Simulation summary

HgFe2O4 (Fd-3m) was studied in r²SCAN+U+rVV10, where its V/N equals 12.1 A^3/atom. Within r²SCAN+rVV10, Pb15OsTe24 (P1) is found to have a V/N of 33.4 A^3/atom. Within DFT (r2SCAN), zinc monoselenide (ZnSe) is found to have a V/N of 22.8 A^3/atom. Experimentally, ZnSe (F-43m) has a volume of 22.76 Å³/atom (diffraction). defect chalcopyrite zinc aluminum telluride was studied in HSE06+D3, where its V/N equals 29.0 A^3/atom. elpasolite TbNaCs2Cl6 was studied in r²SCAN+rVV10, where its V/N equals 30.3 A^3/atom. L12 GaFe3 (#221) was studied in DFT (r2SCAN), where its V/N equals 12.1 A^3/atom. As measured, it has a volume of 12.45 Å³/atom (diffraction). Within DFT (r2SCAN), tetragonal ZnCu4Ni3 (#123) is found to have a V/N of 11.2 A^3/atom. Within optB86b-vdW, monoclinic SbSe2 (#12) is found to have a V/N of 27.0 A^3/atom. Within DFT (r2SCAN), tetragonal Ni2TbSi2 (#139) is found to have a V/N of 14.8 A^3/atom. Measurements on Ni2TbSi2 (I4/mmm) find a volume of 14.90 Å³/atom (diffraction). Ba5In (C2/m) was studied in r²SCAN+rVV10, where its V/N equals 55.1 A^3/atom. Within HSE06+D3, trigonal Sb4SiSe7 (#164) is found to have a V/N of 24.3 A^3/atom. Within hybrid DFT (HSE06), orthorhombic TaTiN3 (#62) is found to have a V/N of 9.5 A^3/atom. Within DFT (r2SCAN), triclinic V7CrCa12O32 (#1) is found to have a V/N of 12.6 A^3/atom. trigonal Hg5Te4Se (#156) was studied in r²SCAN+rVV10, where its V/N equals 33.6 A^3/atom. Within DFT (r2SCAN), triclinic PtTa8Ti7C16 (#2) is found to have a V/N of 10.7 A^3/atom. Within DFT (r2SCAN), orthorhombic TiHf2N (#71) is found to have a V/N of 16.2 A^3/atom. Within DFT (r2SCAN), tetragonal AlGaZnTe4 (#82) is found to have a V/N of 30.9 A^3/atom. Within HSE06+D3, monoclinic Sn3BaS4 (#6) is found to have a V/N of 25.0 A^3/atom. monoclinic Ag8PtB7C32N32 (#8) was studied in PBE0, where its V/N equals 19.4 A^3/atom. Mo2Si (I4/mcm) was studied in DFT (r2SCAN), where its V/N equals 14.4 A^3/atom. Within DFT (r2SCAN), hexagonal 2,5,8-triazido-s-heptazine (C6N16) (#176) is found to have a V/N of 12.9 A^3/atom. Experiment gives it a volume of 12.27 Å³/atom (190 K, diffraction). Within DFT (r2SCAN), rhombohedral NiLaO3 is found to have a V/N of 11.3 A^3/atom. As measured, NiLaO3 (R-3c) has a volume of 11.25 Å³/atom (diffraction). Within DFT (r2SCAN), hexagonal ZnEr2Ge3 (#191) is found to have a V/N of 19.8 A^3/atom. Nb5N6 (P63/mcm) was studied in revTPSS, where its V/N equals 11.1 A^3/atom. In experiments on it, the volume is 11.02 Å³/atom (diffraction).